{"formula": "double perovskite NbYBa2O6", "xc": "MACE-MPA-0 (machine-learned potential)", "longitudinal wave velocity of the polycrystalline aggregate [km/s]": 6.182, "shear sound speed (polycrystalline) [km/s]": 3.416, "Debye temperature Θ_D from the average sound velocity [K]": 452.8}
{"formula": "Zr5SnN8", "sg": "R-3m, rhombohedral", "xc": "MACE-MPA-0 (machine-learned potential)", "lowest zone-center optical phonon frequency (negative if imaginary) [cm-1]": 35.08}
{"formula": "SiO2", "sg": "I41/amd", "xc": "GW (G0W0 from PBE)", "calculated minimum direct energy gap [eV]": 9.792, "experimental value": "SiO2 (P42/mnm): optical gap 8.75 eV (single crystal, 290 K, optical absorption threshold)"}
{"formula": "Al3P2As", "sg": "P3m1, trigonal", "xc": "HSE06@PBE", "calculated band-gap energy [eV]": 2.03}
{"formula": "P", "sg": "Cmce", "xc": "optB88-vdW", "electronic DOS in a window of about ±0.2 eV centered on the Fermi energy [states/eV per atom]": 0.019}
{"formula": "Cr2Rb2O3F2", "sg": "Cm, monoclinic", "xc": "PBE+U", "lattice constant a [angstrom]": 11.90, "unit-cell edge length b [angstrom]": 8.486, "length of lattice vector c [angstrom]": 7.029, "β (conventional cell) [deg]": 95.20}
{"formula": "NbTiCrN3", "sg": "P-3m1, trigonal", "case": "+3.6% strain along [0001], no Poisson relaxation", "xc": "PBEsol", "net spin moment [Bohr magnetons per atom]": 0.38}
{"formula": "FeMo4S8", "sg": "F-43m, cubic", "xc": "PET-OMat-S (machine-learned potential)", "K_0 [GPa]": 88}
{"formula": "BiSbTe3", "sg": "P3m1, trigonal", "xc": "r2SCAN+D3(BJ)", "calculated band-gap energy [eV]": 0.43}
{"formula": "Au2AgIn2", "sg": "P3m1", "xc": "r2SCAN+D3(BJ)", "remark": "doubtful: it includes the strain energy of another functional's geometry", "ΔH_f [eV/atom]": 0.03}
{"formula": "Ti2SnPb3O9", "sg": "P4mm, tetragonal", "xc": "PBEsol", "ΔH_f [eV/atom]": -2.05}
{"formula": "In2GaAs3", "sg": "P3m1", "xc": "r2SCAN", "isotropic shear modulus μ (Hill approximation) [GPa]": 31.54, "Young's modulus E in the Hill approximation [GPa]": 80.48, "C11 [GPa]": 107.3, "C12 [GPa]": 38.97, "C13 [GPa]": 33.03, "C33 [GPa]": 114.3}
{"formula": "ordered Mg0.75Zn0.25O", "sg": "Pm-3m, cubic", "case": "+3.6% shear deformation between [001] and [110]", "xc": "HSE06@PBE", "calculated band-gap energy [eV]": 3.98}
{"formula": "4H-SiC", "case": "-1.6% biaxial strain parallel to (0001)", "xc": "PBEsol+D3(BJ)", "cell volume per atom [Å³ per atom]": 10.0, "experimental value": "unstrained SiC (R3m): volume 10.33 Å³/atom (diffraction)"}
{"formula": "RuMo", "sg": "P-6m2, hexagonal", "case": "under 5 GPa pressure", "xc": "PBEsol", "electronic DOS in a window of about ±0.2 eV centered on the Fermi energy [states/eV per atom]": 0.876, "mean carrier speed at the Fermi energy [10⁵ m/s]": 5.207}
{"formula": "SnSi5C6", "sg": "R3", "xc": "PBE", "harmonic mean of the directional hole effective masses [m_e]": 0.641}